Computed values

1. Mo3W4 (space group R3m, #160): r²SCAN volume 15.8 Å³/atom
2. Ag2N2C2SO (space group Pm, #6): TASK mean electron effective mass 0.71 m_e
3. NbMoS3Se (space group P3m1), +1.5% uniaxial strain along [11-20], other dimensions held: HSEsol computed band gap 0.00 eV
4. ordered W0.75Mo0.25Ta2 (space group Immm, #71): rev-vdW-DF2 (remark: doubtful: it includes the strain energy of another functional's geometry) formation energy -0.08 eV/atom
5. Ru2Ge (space group Immm, #71): AM05 transverse speed of sound in a polycrystal 2.178 km/s, elastic Debye temperature 304.2 K
6. RbNbSe3 (space group Cmc21): GGA-PBEsol volume 27.5 Å³/atom
7. InYAgNaI6 (space group R3, #146), -2% biaxial strain parallel to (0001): GGA-PBEsol volume 37.3 Å³/atom
8. Pb3ZnS2Se2 (space group Pmm2, #25): GGA-PBEsol formation energy -0.46 eV/atom
9. ordered Na1.25Li0.75O (space group P-43m, #215): PBEsol+D3(BJ) (remark: doubtful: the cell and its end members may not have kept one structure) energy of mixing from Li2O and Na2O in the Fm-3m structure 109.0 meV/atom
10. rutile-type IrO2: HISS+SOC volume 10.4 Å³/atom; vs lab value: volume = 10.68 Å³/atom (diffraction)
11. TaTi2Ge6 (space group C222, #21): GGA-PBEsol phonon-limited resistivity at 300 K 17.7 μΩ cm
12. RhPSe (space group P213, #198): GGA-PBEsol shear modulus (Hill average) 101.6 GPa, Young's modulus (Hill average) 254.0 GPa, elastic constant C11 354.3 GPa, elastic constant C12 77.02 GPa, elastic constant C44 82.32 GPa
13. Ca3PbO5 (space group P-43m): r²SCAN+rVV10 mean electron effective mass 0.38 m_e
14. TiHf2B6 (space group P6/mmm): WC volume 9.4 Å³/atom
15. CdSbBr (space group P21/m, #11): LDA (remark: doubtful: this method may have relaxed the cell to another structure than the given one) volume 29.2 Å³/atom
16. Zn4CaSe5 (space group I-4m2, #119): r²SCAN lowest optical phonon at the zone centre (negative if imaginary) 25.19 cm⁻¹